As measured, CaAgAs (P-62m) has a Debye temperature of 278 K (single crystal, calorimetric, low-temperature Cp/T fit with T^3 and T^5 terms). PBEsol predicts that CaAgAs (P63mc) has a stiffness matrix element C44 of 36.79 GPa, a Poisson's ratio (Voigt–Reuss–Hill average) of 0.264, a polycrystalline longitudinal sound velocity of 4.219 km s⁻¹, a polycrystalline transverse sound velocity of 2.389 km s⁻¹ and a Debye temperature Θ<sub>D</sub> from the average sound velocity of 285.5 K.
PBEsol predicts that Ga3PAs2 (I-4m2) (on the lattice of In3PAs2) has a stiffness matrix element C44 of 33.62 GPa, a Poisson's ratio (Voigt–Reuss–Hill average) of -0.008, a polycrystalline longitudinal sound velocity of 3.956 km s⁻¹, a polycrystalline transverse sound velocity of 2.809 km s⁻¹ and a Debye temperature Θ<sub>D</sub> from the average sound velocity of 301.0 K.
MACE-MPA-0 (machine-learned potential) predicts that Sr<sub>2</sub>Cu<sub>2</sub>CdO<sub>2</sub>Se<sub>2</sub> (I4/mmm) (fixed Sr<sub>2</sub>Cu<sub>2</sub>ZnO<sub>2</sub>Se<sub>2</sub> cell) has a stiffness matrix element C44 of 0.32 GPa, a Poisson's ratio (Voigt–Reuss–Hill average) of 0.416, a polycrystalline longitudinal sound velocity of 4.107 km s⁻¹, a polycrystalline transverse sound velocity of 1.554 km s⁻¹ and a Debye temperature Θ<sub>D</sub> from the average sound velocity of 202.9 K.
PET-OMat-S (machine-learned potential) gives Hf<sub>3</sub>RuCo<sub>2</sub> (P-3m1) a stiffness matrix element C44 of 71.43 GPa, a Poisson's ratio (Voigt–Reuss–Hill average) of 0.312, a polycrystalline longitudinal sound velocity of 4.450 km s⁻¹, a polycrystalline transverse sound velocity of 2.328 km s⁻¹ and a Debye temperature Θ<sub>D</sub> from the average sound velocity of 305.9 K.
PET-OMat-S (machine-learned potential) predicts that Li<sub>2</sub>Lu<sub>2</sub>Pd<sub>2</sub>SnSi (R3m) (fixed Li<sub>2</sub>Lu<sub>2</sub>Pd<sub>2</sub>SiGe cell) has a stiffness matrix element C44 of 44.12 GPa, a Poisson's ratio (Voigt–Reuss–Hill average) of 0.305, a polycrystalline longitudinal sound velocity of 4.554 km s⁻¹, a polycrystalline transverse sound velocity of 2.414 km s⁻¹ and a Debye temperature Θ<sub>D</sub> from the average sound velocity of 316.3 K.
EAM (force field) gives Pt5NiAu4 (P4/mmm) (remark: doubtful: it relaxed to a cell whose proportions differ from the given one's by over 8%) a stiffness matrix element C44 of 59.40 GPa, a Poisson's ratio (Voigt–Reuss–Hill average) of 0.413, a polycrystalline longitudinal sound velocity of 3.700 km s⁻¹, a polycrystalline transverse sound velocity of 1.421 km s⁻¹ and a Debye temperature Θ<sub>D</sub> from the average sound velocity of 193.4 K.
SevenNet-0 (machine-learned potential) gives BaMgCu<sub>2</sub>P<sub>2</sub> (P-3m1) a stiffness matrix element C44 of 23.39 GPa, a Poisson's ratio (Voigt–Reuss–Hill average) of 0.369, a polycrystalline longitudinal sound velocity of 4.682 km s⁻¹, a polycrystalline transverse sound velocity of 2.134 km s⁻¹ and a Debye temperature Θ<sub>D</sub> from the average sound velocity of 268.0 K.
PET-OMat-S (machine-learned potential) gives Ga<sub>8</sub>P<sub>7</sub>Sb (I-42m) a stiffness matrix element C44 of 57.41 GPa, a Poisson's ratio (Voigt–Reuss–Hill average) of 0.230, an empirically estimated Vickers hardness of 6.892 GPa, a polycrystalline longitudinal sound velocity of 5.527 km s⁻¹, a polycrystalline transverse sound velocity of 3.275 km s⁻¹ and a Debye temperature Θ<sub>D</sub> from the average sound velocity of 386.2 K.
CHGNet 0.3.0 (machine-learned potential) predicts that TlNiAlF<sub>6</sub> (P312) has a stiffness matrix element C44 of 9.35 GPa, a Poisson's ratio (Voigt–Reuss–Hill average) of 0.328, a polycrystalline longitudinal sound velocity of 3.450 km s⁻¹, a polycrystalline transverse sound velocity of 1.744 km s⁻¹ and a Debye temperature Θ<sub>D</sub> from the average sound velocity of 231.2 K.
PET-OMat-S (machine-learned potential) predicts that W<sub>6</sub>Ru<sub>7</sub> (R-3m) has a stiffness matrix element C44 of 47.54 GPa, a Poisson's ratio (Voigt–Reuss–Hill average) of 0.403, a polycrystalline longitudinal sound velocity of 4.862 km s⁻¹, a polycrystalline transverse sound velocity of 1.964 km s⁻¹ and a Debye temperature Θ<sub>D</sub> from the average sound velocity of 267.6 K.
PBEsol gives BiIn<sub>2</sub>FeO<sub>6</sub> (R3) (remark: not the ground state) a stiffness matrix element C44 of 51.30 GPa, a highest spin magnetic moment among all atomic sites of 3.848 μB, a Poisson's ratio (Voigt–Reuss–Hill average) of 0.351, a polycrystalline longitudinal sound velocity of 5.451 km s⁻¹, a polycrystalline transverse sound velocity of 2.612 km s⁻¹ and a Debye temperature Θ<sub>D</sub> from the average sound velocity of 373.1 K.
EAM (force field) predicts that PtAuAg<sub>2</sub> (R-3m) has a stiffness matrix element C44 of 30.09 GPa, a Poisson's ratio (Voigt–Reuss–Hill average) of 0.377, a polycrystalline longitudinal sound velocity of 3.670 km s⁻¹, a polycrystalline transverse sound velocity of 1.631 km s⁻¹ and a Debye temperature Θ<sub>D</sub> from the average sound velocity of 217.1 K.
r²SCAN gives Sc<sub>2</sub>RuAu (Fm-3m) (fixed Sc<sub>2</sub>RuPd cell) a stiffness matrix element C44 of 64.92 GPa, a Poisson's ratio (Voigt–Reuss–Hill average) of 0.399, a polycrystalline longitudinal sound velocity of 4.750 km s⁻¹, a polycrystalline transverse sound velocity of 1.948 km s⁻¹ and a Debye temperature Θ<sub>D</sub> from the average sound velocity of 255.4 K.
optB88-vdW predicts that GeCO<sub>4</sub> (I-4) has a stiffness matrix element C44 of 51.34 GPa, a median energy of optical excitations of 10.13 eV, a Poisson's ratio (Voigt–Reuss–Hill average) of 0.264, a polycrystalline longitudinal sound velocity of 5.539 km s⁻¹, a polycrystalline transverse sound velocity of 3.138 km s⁻¹ and a Debye temperature Θ<sub>D</sub> from the average sound velocity of 465.2 K.
PET-OMAD-S (machine-learned potential) gives YZr<sub>2</sub>Au<sub>3</sub> (P4/mmm) a stiffness matrix element C44 of 33.56 GPa and a Poisson's ratio (Voigt–Reuss–Hill average) of 0.435.
SevenNet-l3i5 (machine-learned potential) gives Au<sub>4</sub>Co<sub>3</sub>IrTe<sub>8</sub> (R-3m) a stiffness matrix element C44 of 6.54 GPa, a Poisson's ratio (Voigt–Reuss–Hill average) of 0.419, a polycrystalline longitudinal sound velocity of 3.261 km s⁻¹, a polycrystalline transverse sound velocity of 1.220 km s⁻¹ and a Debye temperature Θ<sub>D</sub> from the average sound velocity of 139.2 K.
SevenNet-l3i5 (machine-learned potential) predicts that Sr<sub>2</sub>Ni<sub>3</sub>ZnGe<sub>4</sub> (P-4m2) has a stiffness matrix element C44 of 32.87 GPa, a Poisson's ratio (Voigt–Reuss–Hill average) of 0.350, a polycrystalline longitudinal sound velocity of 4.141 km s⁻¹, a polycrystalline transverse sound velocity of 1.991 km s⁻¹ and a Debye temperature Θ<sub>D</sub> from the average sound velocity of 253.5 K.
SevenNet-0 (machine-learned potential) gives Y<sub>4</sub>Ge<sub>2</sub>SeS (R3m) a stiffness matrix element C44 of 36.01 GPa, a Poisson's ratio (Voigt–Reuss–Hill average) of 0.349, a polycrystalline longitudinal sound velocity of 4.362 km s⁻¹, a polycrystalline transverse sound velocity of 2.100 km s⁻¹ and a Debye temperature Θ<sub>D</sub> from the average sound velocity of 242.6 K.
PET-MAD-S 1.6 (machine-learned potential) predicts that W<sub>3</sub>TiC<sub>2</sub>Ge<sub>2</sub> (P3m1) (fixed Nb<sub>3</sub>TiC<sub>2</sub>Ge<sub>2</sub> cell) has a stiffness matrix element C44 of 98.10 GPa, a Poisson's ratio (Voigt–Reuss–Hill average) of 0.275, a polycrystalline longitudinal sound velocity of 4.563 km s⁻¹, a polycrystalline transverse sound velocity of 2.542 km s⁻¹ and a Debye temperature Θ<sub>D</sub> from the average sound velocity of 349.8 K.
PET-OMat-S (machine-learned potential) gives Mg4Pt2PdZn (R-3m) a stiffness matrix element C44 of 28.41 GPa, a Poisson's ratio (Voigt–Reuss–Hill average) of 0.359, a polycrystalline longitudinal sound velocity of 3.969 km s⁻¹, a polycrystalline transverse sound velocity of 1.862 km s⁻¹ and a Debye temperature Θ<sub>D</sub> from the average sound velocity of 245.9 K.
In experiments on PbMoO4 (I41/a) at ambient pressure, the C44 is 26.7 GPa (experiment of Coquin 1971). PBEsol gives lead molybdate (I4<sub>1</sub>/a) (P = 16 GPa) a stiffness matrix element C44 of 25.03 GPa.
PET-MAD-S 1.6 (machine-learned potential) predicts that BaCaZn<sub>2</sub> (R3m) has a stiffness matrix element C44 of 7.67 GPa, a Poisson's ratio (Voigt–Reuss–Hill average) of 0.316, a polycrystalline longitudinal sound velocity of 2.692 km s⁻¹, a polycrystalline transverse sound velocity of 1.397 km s⁻¹ and a Debye temperature Θ<sub>D</sub> from the average sound velocity of 143.8 K.
PET-OMat-S (machine-learned potential) gives HfPdAu (I4mm) (fixed HfPdCu cell) a stiffness matrix element C44 of 99.55 GPa and a Poisson's ratio (Voigt–Reuss–Hill average) of 0.370.
PET-OMat-S (machine-learned potential) gives HfTa<sub>6</sub>Nb<sub>2</sub> (P-3m1) a stiffness matrix element C44 of 35.23 GPa, a Poisson's ratio (Voigt–Reuss–Hill average) of 0.410, a polycrystalline longitudinal sound velocity of 3.788 km s⁻¹, a polycrystalline transverse sound velocity of 1.479 km s⁻¹ and a Debye temperature Θ<sub>D</sub> from the average sound velocity of 188.1 K.